{"compound": "antiperovskite Ba3SnO", "space_group": "Pm-3m", "system": "+1.2% biaxial strain in the (110) plane", "method": "PBE0-1/3", "remark": "doubtful: the k-mesh, or the interpolation on it, may be too coarse", "calculated Eg^dir [eV]": 0.644}
{"compound": "monoclinic magnesium copper gallium telluride MgCuGaTe3", "space_group": "Cm, no. 8", "system": "cell parameters taken from MgCuInTe3", "method": "hybrid DFT (HSE06)", "calculated Eg^dir [eV]": 1.048, "G_Hill [GPa]": 19.40, "E_VRH [GPa]": 48.53, "polycrystalline Poisson's ratio ν (Hill average)": 0.251, "isotropic aggregate VP [km s⁻¹]": 3.516, "transverse wave speed cT in a polycrystalline solid [km s⁻¹]": 2.028}
{"compound": "tetragonal AgPbSeF", "space_group": "P4/nmm, no. 129", "method": "DFT-PBEsol", "calculated Eg^dir [eV]": 1.506}
{"compound": "monoclinic titanium gallium fluoride TiGa2F8", "space_group": "C2/m, no. 12", "method": "DFT (r2SCAN)", "calculated Eg^dir [eV]": 2.245}
{"compound": "rhombohedral Cd6S5Se", "space_group": "R3m, no. 160", "method": "hybrid DFT (HSE06)", "calculated Eg^dir [eV]": 1.745}
{"compound": "rhombohedral BAl4PSb4", "space_group": "R3m, no. 160", "method": "hybrid DFT (HSE06)", "remark": "doubtful", "calculated Eg^dir [eV]": 0.401}
{"compound": "gallium telluride Ga2Te3", "system": "2D form, cell parameters taken from Sb2Te3", "method": "DFT-PBEsol", "remark": "doubtful: the gap is so narrow that the bands may be crossed or inverted", "calculated Eg^dir [eV]": 0.328}
{"compound": "C6H2Cl2O4", "space_group": "P21/c", "system": "-1% biaxial strain in the (001) plane", "method": "HSE06+D3", "calculated Eg^dir [eV]": 2.028, "strain energy [meV/atom]": 0.304, "average of the two in-plane principal stresses (tension taken as positive) [GPa]": -0.223}
{"compound": "triclinic C8H12O4", "space_group": "P-1, no. 2", "method": "r2SCAN0", "calculated Eg^dir [eV]": 6.050}
{"compound": "orthorhombic hafnium oxide HfO2", "space_group": "Pbcn, no. 60", "system": "uniaxial strain ε = +0.75% along [001]", "method": "DD-RSH-CAM", "calculated Eg^dir [eV]": 7.537, "lab value": "unstrained HfO2 (monoclinic, P21/c): smallest direct gap = 5.61 eV (powder, 300 K, diffuse reflectance)"}
{"compound": "monoclinic Bi3SbS3", "space_group": "P21/m, no. 11", "system": "(100) biaxial strain, ε = +1%", "method": "revM06", "calculated Eg^dir [eV]": 2.319}
{"compound": "orthorhombic Ga2AlB2N5", "space_group": "Imm2, no. 44", "system": "sheared by +5.4% between the [010] and [001] axes", "method": "DFT (LDA)", "calculated Eg^dir [eV]": 2.904}
{"compound": "monoclinic Ag2ZnSiO4", "space_group": "Pc, no. 7", "system": "(010) biaxial strain, ε = +0.5%", "method": "hybrid DFT (HSE06)", "calculated Eg^dir [eV]": 2.348}
{"compound": "tetragonal AgCuInGaSe4", "space_group": "I-4, no. 82", "system": "biaxially strained by +3% in the (100) plane, cell otherwise fixed", "method": "hybrid DFT (HSE06)", "calculated Eg^dir [eV]": 0.945, "strain energy [meV/atom]": 15.48, "average of the two in-plane principal stresses (tension taken as positive) [GPa]": 3.166}
{"compound": "orthorhombic ordered Cd0.5Zn0.5Te", "space_group": "Pna21, no. 33", "method": "DFT-PBEsol", "calculated Eg^dir [eV]": 0.928}
{"compound": "h-BN", "space_group": "P63/mmc, no. 194", "system": "uniaxial strain ε = +1.5% along [1-100]", "method": "GW (G0W0@PBE)", "calculated Eg^dir [eV]": 5.050, "lab value": "BN (hexagonal (layered), P63/mmc): smallest direct gap = 6.42 eV (film, 300 K, photocurrent excitation spectroscopy)"}
{"compound": "CuAl3As2S2", "space_group": "P-4m2", "method": "DD-RSH-CAM", "calculated Eg^dir [eV]": 2.570}
{"compound": "monoclinic GaAl7P2As6", "space_group": "Pm, no. 6", "system": "(100) biaxial strain, ε = +1%", "method": "DFT-PBEsol", "calculated Eg^dir [eV]": 1.214}
{"compound": "hexagonal BaCaNH", "space_group": "P63mc, no. 186", "system": "uniaxial strain ε = +2.4% along [0001]", "method": "hybrid DFT (HSE06)", "calculated Eg^dir [eV]": 2.731, "strain energy [meV/atom]": 2.275, "σ (uniaxial, tension positive) [GPa]": 1.580}
{"compound": "rhombohedral scandium tungsten oxide Sc6WO12", "space_group": "R-3, no. 148", "system": "uniaxial strain ε = -1% along [1-100]", "method": "DFT (r2SCAN)", "calculated Eg^dir [eV]": 3.707}
{"compound": "Mg3Hg2SeTe4", "space_group": "R3m", "method": "hybrid DFT (HSE06)", "calculated Eg^dir [eV]": 1.190}
{"compound": "monoclinic Ge2Sb4SeTe7", "space_group": "Pm, no. 6", "system": "sheared by +2.25% between the [010] and [001] axes", "method": "B3LYP", "remark": "doubtful", "calculated Eg^dir [eV]": 0.834}
{"compound": "ZnCdSi2As4", "space_group": "I-4", "method": "hybrid DFT (HSE06)", "calculated Eg^dir [eV]": 1.708}
{"compound": "monoclinic bismuth bromide BiBr3", "space_group": "P21/c, no. 14", "system": "uniaxial strain ε = +0.5% along [010]", "method": "DFT (LDA)", "calculated Eg^dir [eV]": 2.486}
{"compound": "orthorhombic CsPbBr3", "space_group": "Pnma, no. 62", "system": "uniaxially strained by -2.4% along [010], zero transverse strain", "method": "MGGAC", "calculated Eg^dir [eV]": 3.813}
{"compound": "rhombohedral sodium silver thallium fluoride Na2AgTlF6", "space_group": "R3, no. 146", "system": "P = 7.5 GPa", "method": "hybrid DFT (HSE06)", "calculated Eg^dir [eV]": 2.813}
{"compound": "Rb2LaReN4", "space_group": "I-4", "method": "HSE12s", "calculated Eg^dir [eV]": 2.936}
{"compound": "trigonal SrTlO6I", "space_group": "P312, no. 149", "system": "uniaxially strained by -3% along [1-100], zero transverse strain", "method": "LAK", "calculated Eg^dir [eV]": 2.653}
{"compound": "tetragonal CuGaSiTe4", "space_group": "I-4, no. 82", "method": "rSCAN", "calculated Eg^dir [eV]": 1.552}
{"compound": "rhombohedral NaLiGe2Cl6", "space_group": "R3, no. 146", "method": "DD-RSH-CAM", "calculated Eg^dir [eV]": 5.134}
{"compound": "tetragonal YbH4As2", "space_group": "I41/amd, no. 141", "method": "hybrid DFT (HSE06)", "remark": "4f levels left out", "calculated Eg^dir [eV]": 2.721, "hole eff. mass (directional harmonic avg.) [m0]": 0.595}
{"compound": "cubic Kr", "space_group": "Im-3m, no. 229", "system": "P = 1.5 GPa", "method": "HSE06+D3", "calculated Eg^dir [eV]": 8.782, "lab value": "Kr (solid, Fm-3m) at ambient pressure: band gap = 11.6 eV (single crystal)"}